{"compound": "LiHTa₂O₆", "space_group": "R3", "system": "at 1.5 GPa", "method": "HSE06", "calculated band gap [eV]": 4.8}
{"compound": "ordered Ga₀.₂₅Al₀.₇₅N", "space_group": "P3m1", "method": "vdW-DF-cx", "calculated band gap [eV]": 3.3, "observed": "Ga0.25Al0.75N (alloy, P63mc): band gap = 5.2 eV (film, doped, 295 K, photoluminescence)"}
{"compound": "AgCo", "space_group": "P4/mmm", "system": "in the unit cell of CoPt", "method": "PBEsol", "magnetization M [μB/atom]": 0.8}
{"compound": "Ca4Mg7Zn", "space_group": "Amm2", "system": "+2% biaxial strain in the (001) plane, other dimensions held", "method": "PBEsol", "density of states within about 0.4 eV of the Fermi energy [states/eV per atom]": 0.675, "mean in-plane stress σ∥ (positive = tensile) [GPa]": 1.441}
{"compound": "Be₂K₂AsSb", "space_group": "P6̄m2", "method": "PBE+D3(BJ)", "electron effective mass m* [m0]": 0.45}
{"compound": "MoTiSe₄", "space_group": "P6̄m2", "system": "-1.5% uniaxial strain parallel to [0001]", "method": "optB86b-vdW", "calculated band gap [eV]": 0.0}
{"compound": "NiIrSi₂", "space_group": "Pmm2", "system": "biaxial ε∥ = +1%, (001) plane", "method": "PBE", "calculated band gap [eV]": 0.0}
{"compound": "tetragonal SiS2", "space_group": "I-42d", "method": "HSE06@PBE", "calculated minimum direct band gap [eV]": 3.925}
{"compound": "Mo₂S₂SeTe", "space_group": "P3m1", "method": "rVV10", "lattice parameter along the a axis [Å]": 3.347, "lattice parameter c [Å]": 26.06, "theoretical density [g cm⁻³]": 6.078, "average nearest-neighbor distance ⟨dNN⟩ [Å]": 2.530}
{"compound": "La₂Na₂Si₃O₁₀", "space_group": "I4/mmm", "method": "r2SCAN+D3(BJ)", "mh* (harmonic average over directions) [m0]": 1.282}
{"compound": "ordered Cd₀.₅Zn₀.₅O", "space_group": "P3m1", "system": "at 20 GPa", "method": "PBEsol", "V/N [A^3/atom]": 12}
{"compound": "CrLaGe₃", "space_group": "P6₃/mmc", "system": "biaxial ε∥ = -1%, (0001) plane", "method": "PBEsol", "calculated band gap [eV]": 0.0, "observed": "unstrained CrLaGe3 (hexagonal, P63/mmc): band gap = 0 eV (metallic, no gap)"}
{"compound": "Bi2S3", "system": "sheet, on the lattice of Bi2Se3", "method": "HSE06", "calculated minimum direct band gap [eV]": 1.967}
{"compound": "GaBP2", "space_group": "R3m", "method": "PBEsol", "Debye temperature derived from elastic moduli [K]": 607.5}
{"compound": "Zr₃N₂", "space_group": "R3̄m", "method": "PBE", "V/N [A^3/atom]": 15}
{"compound": "NbAlO₄", "space_group": "P4̄2₁m", "method": "PBEsol", "V/N [A^3/atom]": 11}